## orthorhombic ThIF3 (space group Pnma)
r²SCAN+rVV10 results
average volume per atom: 19 A^3/atom

## rhombohedral RbTa2AsS2 (space group R-3m), no spin
r²SCAN+rVV10 results
average volume per atom: 19 A^3/atom

## hexagonal ZrNiP (space group P63/mmc)
r²SCAN results
average volume per atom: 15 A^3/atom

## Na3BaYO4 (space group Cm)
r²SCAN results
average volume per atom: 16 A^3/atom

## Cs3LuAs2 (space group Pccm)
r²SCAN+rVV10 results
average volume per atom: 41 A^3/atom

## hexagonal Be4WO7 (space group P63mc)
GGA-PBEsol results
average volume per atom: 9 A^3/atom

## monoclinic Ge2As2S (space group Cc)
r²SCAN+rVV10 results
average volume per atom: 23 A^3/atom

## orthorhombic Zr2Ga3 (space group Fdd2)
r²SCAN results
average volume per atom: 18 A^3/atom
expt.: volume 17.85 Å³/atom (diffraction)

## RhOF (space group P21/c)
r²SCAN results
average volume per atom: 11 A^3/atom

## Tb2Ni2Sn (space group Immm)
r²SCAN results
average volume per atom: 20 A^3/atom

## monoclinic BiICl2 (space group C2/m)
optB86b-vdW results
average volume per atom: 35 A^3/atom

## rhombohedral Sr4Cu13 (space group R-3m)
GGA-PBE results
average volume per atom: 21 A^3/atom

## trigonal LaLuAg2Pb2 (space group P3m1)
r²SCAN results
average volume per atom: 26 A^3/atom

## tetragonal Rh3Te (space group I4/mmm)
GGA-PBEsol results
average volume per atom: 18 A^3/atom

## monoclinic BaBiCoO4 (space group P21/c)
r²SCAN+U results
average volume per atom: 16 A^3/atom

## monoclinic Na3DyCl6 (space group C2)
r²SCAN+rVV10 results
average volume per atom: 26 A^3/atom
expt.: Na3DyCl6 (P21/c): volume 25.48 Å³/atom (293 K, diffraction)

## cubic CsSrCl3 (space group Pm-3m)
r²SCAN results
average volume per atom: 36 A^3/atom

## orthorhombic HfNiP (space group Pnma)
r²SCAN results
average volume per atom: 14 A^3/atom

## tetragonal AcBeSi (space group I41md)
GGA-PBEsol results
average volume per atom: 21 A^3/atom

## orthorhombic LaPaIr2 (space group Pmmn)
r²SCAN results
average volume per atom: 23 A^3/atom

## tetragonal NiRhP (space group P4/nmm)
r²SCAN+rVV10 results
average volume per atom: 12 A^3/atom

## SrLu2O4 (space group Pnma)
r²SCAN results
average volume per atom: 14 A^3/atom

## hexagonal AcPdP (space group P63/mmc)
r²SCAN results
average volume per atom: 23 A^3/atom

## cubic Cs2AgInCl6
r²SCAN+rVV10 results
average volume per atom: 28 A^3/atom
expt.: volume 28.68 Å³/atom (213 K, diffraction)

## KSbO2 (space group C2/c)
r²SCAN results
average volume per atom: 19 A^3/atom

## CsCuCl2 (space group R-3m), no spin
r²SCAN+rVV10 results
average volume per atom: 31 A^3/atom

## monoclinic Rb2CdBr6 (space group P21/c)
r²SCAN+rVV10 results
average volume per atom: 34 A^3/atom

## YAgTe2 (space group P3m1)
r²SCAN results
average volume per atom: 32 A^3/atom

## monoclinic Ca2P2S6 (space group P21/c)
r²SCAN+rVV10 results
average volume per atom: 22 A^3/atom

## monoclinic K2Zr3Se6 (space group C2/m)
GGA-PBE results
average volume per atom: 28 A^3/atom

## VO2(NO3) (space group P21/m)
r²SCAN+rVV10 results
average volume per atom: 13 A^3/atom

## CaAu12Pb3Bi2 (space group P3m1)
r²SCAN results
average volume per atom: 22 A^3/atom